compound, space group, case, method, result, expt.
tetragonal ordered ZnSe₀.₅Te₀.₅, "P4̄m2, no. 115", -, PBE, lattice constant a 4.222 angstrom; lattice parameter c 5.948 angstrom; density ρ 5.284 g cm⁻³; ⟨d_NN⟩ 2.553 angstrom, -
bcc Fe, Im-3m, -, PBE, lattice constant a 2.831 angstrom; density ρ 8.175 g cm⁻³; ⟨d_NN⟩ 2.452 angstrom, "a = 2.866 Å (bcc, polycrystal, 298 K, high-purity vacuum-melted iron), density 7.9 g/cm³ (α bcc)"
YFe4Si, P6/mmm, -, PBE, lattice constant a 5.105 angstrom; lattice parameter c 7.676 angstrom, -
monoclinic tungsten(VI) oxide, "P2₁/c, no. 14", -1.6% axial strain in the [100] direction, PBE, lattice constant a 7.609 angstrom; lattice parameter b 7.606 angstrom; lattice parameter c 7.877 angstrom; density ρ 6.756 g cm⁻³; ⟨d_NN⟩ 1.810 angstrom; shortest bond length from O to its first coordination sphere 1.782 angstrom, "WO3 (monoclinic, P21/c): a = 7.297, b = 7.528, c = 7.68 Å (powder, P21/n setting, XRD Rietveld refinement, on the paper's own axes); unstrained WO3 (P21/c): density 7.16 g/cm³"
orthorhombic Na₂CdFeF₇, "Imma, no. 74", -, PBE+U, lattice constant a 7.654 angstrom; lattice parameter b 10.92 angstrom; lattice parameter c 7.817 angstrom, -
orthorhombic hafnium germanate, "Cmmm, no. 65", -0.75% axial strain in the [010] direction, PBE, lattice constant a 6.560 angstrom; lattice parameter b 6.649 angstrom; lattice parameter c 3.078 angstrom; density ρ 7.794 g cm⁻³; ⟨d_NN⟩ 1.956 angstrom; shortest bond length from Ge to its first coordination sphere 1.914 angstrom, -
delta2-molybdenum mononitride, -, -3% axial strain in the [0001] direction, PBE, lattice constant a 2.881 angstrom; lattice parameter c 5.519 angstrom; density ρ 9.204 g cm⁻³; ⟨d_NN⟩ 2.161 angstrom; shortest bond length from N to its first coordination sphere 2.161 angstrom; d_max from N to its first coordination shell 2.161 angstrom, unstrained MoN (phase not stated): density 9180 kg/m³
tetragonal NiCuAl₂, "P4/mmm, no. 123", +2% axial strain in the [001] direction, PBEsol, lattice constant a 2.862 angstrom; lattice parameter c 6.005 angstrom; density ρ 5.949 g cm⁻³; ⟨d_NN⟩ 2.499 angstrom; shortest bond length from Cu to its first coordination sphere 2.563 angstrom; d_max from Cu to its first coordination shell 3.002 angstrom, -
trigonal V₂Sn₃S₈Se₂, "P3m1, no. 156", -, PBE+D3(BJ), lattice constant a 3.557 angstrom; lattice parameter c 28.36 angstrom; density ρ 4.661 g cm⁻³; ⟨d_NN⟩ 2.517 angstrom; shortest bond length from Sn to its first coordination sphere 2.550 angstrom; d_max from Sn to its first coordination shell 2.664 angstrom, -
triclinic NaBH₈O₇, "P1̄, no. 2", -, PBE+D3(BJ), lattice constant a 6.614 angstrom; lattice parameter b 6.981 angstrom; lattice parameter c 7.239 angstrom; density ρ 1.800 g cm⁻³; ⟨d_NN⟩ 1.153 angstrom, "a = 6.837 Å (single crystal, single-crystal X-ray diffraction, on the paper's own axes), density 1.7 g/cm³"
tetragonal ordered Mg₀.₅Zn₀.₅Te, "P4̄m2, no. 115", biaxially strained by +2% in the (001) plane, PBEsol, lattice constant a 4.489 angstrom; lattice parameter c 6.169 angstrom; density ρ 4.608 g cm⁻³; ⟨d_NN⟩ 2.696 angstrom; shortest bond length from Zn to its first coordination sphere 2.667 angstrom; d_max from Zn to its first coordination shell 2.667 angstrom, -
α-zirconium, "P6₃/mmc, no. 194", -1% axial strain in the [112̄0] direction, PBE, lattice constant a 3.233 angstrom; lattice parameter c 5.185 angstrom; density ρ 6.499 g cm⁻³; ⟨d_NN⟩ 3.182 angstrom; shortest bond length from Zr to its first coordination sphere 3.182 angstrom; d_max from Zr to its first coordination shell 3.233 angstrom, "unstrained Zr (hcp, P63/mmc): a = 3.23, c = 5.15 Å (polycrystal, 97.6% purity, textured), density 6.49 g/cm³ (298 K)"
cubic MnRhCd₂, "Fm3̄m, no. 225", at 3 GPa, PBE, lattice constant a 6.445 angstrom; density ρ 9.496 g cm⁻³; ⟨d_NN⟩ 2.791 angstrom, -
GaSb, I-4m2, -, r2SCAN, lattice constant a 5.465 angstrom; lattice parameter c 3.135 angstrom; density ρ 6.792 g cm⁻³; ⟨d_NN⟩ 2.843 angstrom, GaSb (F-43m): density 5.61 g/cm³ (300 K)
monoclinic Mg₂CdSn₅O₈, "Pm, no. 6", at 2 GPa, r2SCAN+D3(BJ), lattice constant a 7.967 angstrom; lattice parameter b 3.551 angstrom; lattice parameter c 9.423 angstrom; density ρ 5.675 g cm⁻³; ⟨d_NN⟩ 2.082 angstrom; shortest bond length from Cd to its first coordination sphere 2.260 angstrom, -
monoclinic Ga₂AlAs₂Sb, "Cm, no. 8", -, PBE, "lattice constant a 13.83 angstrom; lattice parameter b 4.174 angstrom; lattice parameter c 5.899 angstrom; density ρ 4.719 g cm⁻³; ⟨d_NN⟩ 2.518 angstrom; ∠(a, c) of the conventional cell 115.1 deg", -
titanium dioxide-B, -, +2.4% axial strain in the [010] direction, PBE, lattice constant a 12.18 angstrom; lattice parameter b 3.850 angstrom; lattice parameter c 6.585 angstrom; density ρ 3.590 g cm⁻³; ⟨d_NN⟩ 1.876 angstrom; shortest bond length from O to its first coordination sphere 1.778 angstrom, "TiO2 (C2/m): a = 12.179, b = 3.741, c = 6.525 Å (powder, diffraction, on the paper's own axes); unstrained TiO2 (TiO2(B), monoclinic, C2/m): density 3.73 g/cm³"
tetragonal Rb₂Sn₂H₅Br, "P4/mmm, no. 123", at 1 GPa, r2SCAN, lattice constant a 4.488 angstrom; lattice parameter c 10.30 angstrom; density ρ 3.949 g cm⁻³; ⟨d_NN⟩ 2.433 angstrom, -
Nb₂CAs MAX phase, -, biaxially strained by -1.2% in the (0001) plane, r2SCAN, lattice constant a 3.305 angstrom; lattice parameter c 12.00 angstrom; density ρ 7.983 g cm⁻³; ⟨d_NN⟩ 2.332 angstrom; shortest bond length from As to its first coordination sphere 2.669 angstrom; d_max from As to its first coordination shell 2.669 angstrom, "unstrained Nb2CAs (MAX phase, P63/mmc): a = 3.31, c = 11.9 Å; unstrained Nb2CAs (P63/mmc): density 8.025 g/cm³ (theoretical density from lattice parameters)"
alpha-PbO2-type tin dioxide, -, -1.5% axial strain in the [100] direction, r2SCAN, lattice constant a 4.660 angstrom; lattice parameter b 5.781 angstrom; lattice parameter c 5.264 angstrom; density ρ 7.058 g cm⁻³; ⟨d_NN⟩ 2.033 angstrom; shortest bond length from Sn to its first coordination sphere 2.033 angstrom, "SnO2 (Pbcn): a = 4.714, b = 5.727, c = 5.214 Å (powder, X-ray diffraction, on the paper's own axes); unstrained SnO2 (phase not stated): density 6950 kg/m³ (tetragonal)"
orthorhombic Cu₂Al₃, "Immm, no. 71", -0.8% axial strain in the [100] direction, PBEsol, lattice constant a 2.710 angstrom; lattice parameter b 3.629 angstrom; lattice parameter c 14.04 angstrom; density ρ 5.006 g cm⁻³; ⟨d_NN⟩ 2.631 angstrom; shortest bond length from Al to its first coordination sphere 2.623 angstrom, -
hexagonal Zn₄InMnO₇, "P6₃/mmc, no. 194", -, PBE+U, lattice constant a 3.372 angstrom; lattice parameter c 32.88 angstrom, -
monoclinic ordered Sn₀.₇₅Ge₀.₂₅O, "C2/m, no. 12", at 6 GPa, rev-vdW-DF2, lattice constant a 22.58 angstrom; lattice parameter b 4.459 angstrom; lattice parameter c 4.914 angstrom; density ρ 6.776 g cm⁻³; ⟨d_NN⟩ 2.068 angstrom; shortest bond length from Ge to its first coordination sphere 1.911 angstrom, -
Ba4Ni2Ga2O9, Fmmm, -, PBE+U, lattice constant a 7.927 angstrom; lattice parameter b 8.312 angstrom; lattice parameter c 15.96 angstrom, -
tetragonal Pb₂SnSe₃, "I4/mmm, no. 139", at 1 GPa, PBEsol, lattice constant a 4.254 angstrom; lattice parameter c 18.05 angstrom; density ρ 7.832 g cm⁻³; ⟨d_NN⟩ 2.979 angstrom; shortest bond length from Sn to its first coordination sphere 2.951 angstrom; d_max from Sn to its first coordination shell 3.008 angstrom, -
ZrTi3O8, Cm, +3% biaxial strain in the (010) plane, PBEsol, lattice constant a 10.88 angstrom; lattice parameter b 3.747 angstrom; lattice parameter c 7.879 angstrom; density ρ 4.014 g cm⁻³; ⟨d_NN⟩ 1.924 angstrom; shortest bond length from Ti to its first coordination sphere 1.866 angstrom, -
monoclinic ZrTa₅C₆, "C2/m, no. 12", -, r2SCAN, "lattice constant a 10.06 angstrom; lattice parameter b 4.504 angstrom; lattice parameter c 6.368 angstrom; density ρ 12.95 g cm⁻³; ⟨d_NN⟩ 2.232 angstrom; ∠(a, c) of the conventional cell 108.4 deg", -
rhombohedral Bi₂MnFeO₆, "R3, no. 146", -, PBE, lattice constant a 5.575 angstrom; lattice parameter c 13.72 angstrom; density ρ 8.428 g cm⁻³; ⟨d_NN⟩ 2.044 angstrom, -
YMn6Ge6, P6/mmm, -, PBE, lattice constant a 5.189 angstrom; lattice parameter c 8.131 angstrom, "a = 5.233, c = 8.153 Å"
orthorhombic cobalt(II) selenide, "Cmcm, no. 63", biaxially strained by -1% in the (001) plane, PBE, lattice constant a 3.590 angstrom; lattice parameter b 6.211 angstrom; lattice parameter c 5.249 angstrom; density ρ 7.826 g cm⁻³; ⟨d_NN⟩ 2.450 angstrom; shortest bond length from Se to its first coordination sphere 2.450 angstrom, "unstrained CoSe (hexagonal, P63/mmc): density 7.65 g/cm³ (298 K)"
tetragonal RuWO₅, "I4mm, no. 107", at 6 GPa, PBEsol, lattice constant a 5.185 angstrom; lattice parameter c 8.274 angstrom; density ρ 5.447 g cm⁻³; ⟨d_NN⟩ 1.824 angstrom; shortest bond length from W to its first coordination sphere 1.766 angstrom; d_max from W to its first coordination shell 1.849 angstrom, -
monoclinic ordered Sn₀.₅Si₂.₅Ge₂C, "Pm, no. 6", -, PBEsol, "lattice constant a 7.405 angstrom; lattice parameter b 3.055 angstrom; lattice parameter c 9.388 angstrom; density ρ 4.498 g cm⁻³; ⟨d_NN⟩ 2.159 angstrom; ∠(a, c) of the conventional cell 94.25 deg", -